Task: estimate the diffusion Monte Carlo on cohesion (with LDA's fixed nodes) result for As$_2$Ba$_2$Ca$_2$O (I4/mmm).
Answer: atomisation energy per atom calculated with diffusion QMC 4.23 eV atom⁻¹

Task: estimate the DFT-r2SCAN result for SmMoFe11 (Imm2).
Answer: modulus of elasticity in shear 74 GPa and Young's modulus of elasticity 188 GPa

Q: What does r2SCAN+rVV10 give for Mg5Si2O8F2 (P21/c)?
A: The atomic volume is 10 Å³/atom.
In the lab, it shows a volume of 10.29 Å³/atom (296 K, diffraction).

Q: What does DFT-r2SCAN give for Ca$_7$Ge$_3$N$_2$ (Cmmm)?
A: The modulus of elasticity in shear is 39 GPa and the Young's modulus of elasticity is 94 GPa.

Q: What does DFT-HSE06 give for ordered ZnSe$_{0.75}$S$_{0.25}$ (R3m)?
A: The calculated smallest direct gap is 2.48 eV and the calculated band gap with SOC is 2.34 eV.

Task: estimate the HSE06+D3 result for Sb$_2$SiZn (I$\bar{4}$2d).
Answer: calculated VBM–CBM gap 1.2 eV

Task: estimate the LAK result for pseudocubic P$_4$Si$_3$ (P$\bar{4}$3m).
Answer: calculated smallest direct gap 1.15 eV

Task: estimate the DFT-r2SCAN result for Mn$_2$Ti Laves phase.
Answer: modulus of elasticity in shear 93 GPa and Young's modulus of elasticity 206 GPa
In experiments on Mn2Ti (P63/mmc), the Young's modulus is 217 GPa (micro-indentation at room temperature).

Task: estimate the DFT-r2SCAN result for the (107) facet of Ni$_3$Rh$_4$ (I4/mmm).
Answer: workfunction 5.0 eV

Task: estimate the r2SCAN+U result for CsCrV2O7 (P2/c).
Answer: enthalpy of formation -2.4 eV atom⁻¹

Task: estimate the the RPA on formation and cohesion (on r2SCAN's orbitals) result for CaCo$_2$Ge$_2$ (I4/mmm).
Answer: cohesive energy E$_{coh}$ from ACFDT-RPA 3.96 eV atom⁻¹

Q: What does AFQMC on cohesion (against r2SCAN+rVV10) give for AgBaP (P6$_3$/mmc)?
A: The AFQMC correction to the cohesive energy is -0.35 eV atom⁻¹.

Task: estimate the DFT-r2SCAN result for Sc6OsO12 (R-3).
Answer: enthalpy of formation -3.3 eV atom⁻¹

Q: What does RPBE give for CaCu5 (P6/mmm) (compare: elements)?
A: The GGA-RPBE atomic volume is 15.96 Å³/atom and the E$_{form}$ (GGA-RPBE) is -0.131 eV atom⁻¹.

Q: What does DFT-r2SCAN give for the (010) facet of CaGeN (C2/m) (alternate slab termination)?
A: The specific surface energy is 1.1 J/m2.

Q: What does DFT-r2SCAN give for ScAu3 (Pm-3m)?
A: The ρ$_{calc}$ is 14.40 g/cm^3 and the density of states at the Fermi level is 0.597 per eV per atom.